DFT results

With r2SCAN meta-GGA, we obtain for Al1 In3 Sc1 Te6 Y1 (P1, No. 1) a formation energy per atom of -0.8 eV atom⁻¹.

Calculations on ZrFeCo4 (F-43m) (-2.4% biaxial strain in the (001) plane) with DFT-LDA yield a magnetic moment per atom of 1.1 μ_B/atom.

Calculations on Al5 As1 Ga1 N5 (P1, No. 1) (ε_biax = -2.4% in the (001) plane) with PET-MAD-S 1.6 (machine-learned potential) yield an elastic strain energy of 14.29 meV per atom and a mean biaxial stress (tension positive) of -7.918 GPa.

With HSE06 hybrid DFT, we obtain for L12 Ni3In (shear strain of +4.5% between the [001] and [110] directions) a magnetic moment per atom of 0.4 μ_B/atom.

Calculations on zinc germanium phosphide (R3m, No. 160) with M11-L yield a calculated VBM–CBM gap of 0.0 eV. In experiments on ZnGeP2 (I-42d), the band gap is 2.0 eV (single crystal, absorption edge and electroreflectance).

Calculations on ordered Ge0.25Si0.75O2 (P2/m, No. 10) with PET-OMat-S (machine-learned potential) yield a volume per atom of 8 Å³ per atom.

With r2SCAN meta-GGA, we obtain for Mo1 Se6 Ti3 (R-3, No. 148) (fixed Zr3MoSe6 cell) a density of states N(E) averaged over approximately E_F ± 0.2 eV of 0.440 states/eV per atom, a spin polarization near E_F of 69.49 % and a max. atomic spin moment m_s of 1.856 μB.

Calculations on C6H18N8O6Se2 (P-1, No. 2) with PBEsol+D3 (remark: doubtful: it includes the strain energy of another functional's geometry) yield a formation energy per atom of -0.6 eV atom⁻¹.

Calculations on Cd6 O8 Zr1 (Fm-3m, No. 225) (P = 2 GPa) with MACE-MPA-0 (machine-learned potential) yield a volume per atom of 14 Å³ per atom.

Calculations on gallium vanadate (C2/m, No. 12) with GGA-PBEsol yield a volume per atom of 11 Å³ per atom.

With GGA-PBEsol, we obtain for Cr2FePt9 (P4/mmm) a bulk modulus B of 261 GPa.

With TASK, we obtain for Cu4FeSi2S7 (C2) (remark: not the ground state; doubtful) an electron effective mass m* of 4.54 m0.

Calculations on C4H12Br6O4Ta2 (P-1, No. 2) (P = 0.5 GPa) with HSE06+D3(BJ) yield a calculated VBM–CBM gap of 3.6 eV.

Calculations on C1 Hf1 In2 (P63/mmc, No. 194) with PET-OMAD-S (machine-learned potential) (remark: doubtful: it relaxed to a cell whose proportions differ from the given one's by over 8%) yield a bulk modulus B of 99 GPa.

With HSE06+D3, we obtain for HfSe3 (Cmcm) (+1% biaxial strain in the (010) plane, other dimensions held) an average distance from each atom to its closest neighbor of 2.523 angstrom, a shortest Hf nearest-neighbour distance of 2.701 angstrom and a d_max from Hf to its first coordination shell of 2.875 angstrom.

Calculations on Cs3 F1 H2 (Cmmm, No. 65) with r2SCAN meta-GGA yield a formation energy per atom of -1.1 eV atom⁻¹.